Calculated properties

compound & space group & theory & remark & calculated bandgap energy [eV] & measured \\
\hline
C₁₅H₁₇ClO & P2₁ & HSE06 & - & 3.8 & - \\
Gd(SeO₃)Br & Pnma & HSE06 & - & 5.5 & - \\
CsSr₂PaO₅ & Immm & HSE06 & - & 5.2 & - \\
BaCa₂PdO₅ & Immm & HSE06 & - & 1.3 & - \\
Mn3Ga & Fm-3m & r2SCAN & - & 0.0 & Mn3Ga (tetragonal DO22, I4/mmm): band gap 0 eV (a metal, no gap) \\
C₄H₄BrCsN₂O₃ & P2₁/c & HSE06 & - & 4.4 & - \\
Rb₂KHfOF₅ & I4mm & HSE06 & - & 6.0 & - \\
Ca₂YTaO₆ & Pc & HSE06 & - & 6.1 & - \\
Na2CO3 & C2/m & HSE06 & - & 6.0 & - \\
Ag3InCl2F6 & C2/m & r2SCAN & - & 0.0 & - \\
CaLa₅In₆ & Cmmm & r2SCAN & - & 0.0 & - \\
BiAlO₃ & Pmc2₁ & HSE06 & - & 3.6 & - \\
Y6Te2Se & C2/m & HSE06 & - & 0.0 & - \\
copper(II) selenide & Cmcm & HSE06 & - & 0.0 & - \\
Rb₃KOs₂O₈ & P3̄m1 & HSE06 & - & 2.5 & - \\
C₁₂H₁₀N₆ & P1̄ & HSE06 & - & 2.8 & - \\
Cs₂KAsO₄ & P2₁/m & HSE06 & - & 5.4 & - \\
Na2BaCeF8 & I-4m2 & r2SCAN & - & 3.0 & - \\
Ba₂Bi₂O₅ & P2₁/c & GW (G₀W₀@r²SCAN) & - & 3.4 & - \\
Y10Ge3As3 & P-62m & r2SCAN & - & 0.0 & - \\
CrAsSe & P2₁3 & r2SCAN & - & 1.1 & - \\
V2OF5 & P1 & r²SCAN+U & - & 1.2 & - \\
Tl₃Pa₂PuTe₆ & C2/m & HSE06 & - & 0.0 & - \\
Li₃CuB₃O₇ & P1̄ & HSE06 & - & 4.5 & - \\
C₁₄H₁₂Cl₂OS & P1 & HSE06 & - & 4.5 & - \\
potassium tantalate & Pm3̄m & GW (G₀W₀@r²SCAN) & - & 3.9 & band gap 3.6 eV (powder, diffuse reflectance absorption spectroscopy) \\
K3Mn2S4 & C2/c & HSE06 & - & 0.0 & - \\
Ba₃Ho₂Cu₂PtO₁₀ & C2/m & HSE06 & 4f levels left out & 3.5 & - \\
CdI2-type cobalt(II) iodide & - & HSE06 & - & 2.7 & - \\
Li4InSbO6 & C2 & HSE06 & - & 4.8 & - \\
La₅AlSi₂O₁₃ & Pm & HSE06 & - & 6.1 & - \\
NaNiMnSe₃ & P2₁/m & HSE06 & - & 0.0 & - \\